First-principles data

1. xenon (Xe) (P6_3/mmc): sX-LDA volume 52.2 Å³/atom
2. ordered Cs0.25K0.75Cl (Cmmm): rev-vdW-DF2 volume 33.9 Å³/atom
3. NbCu4 (I4/m): PBEsol volume 12.6 Å³/atom
4. Ni2P (Fm-3m): r²SCAN volume 11.7 Å³/atom; vs experiment: Ni2P (P-62m): volume = 11.17 Å³/atom (diffraction)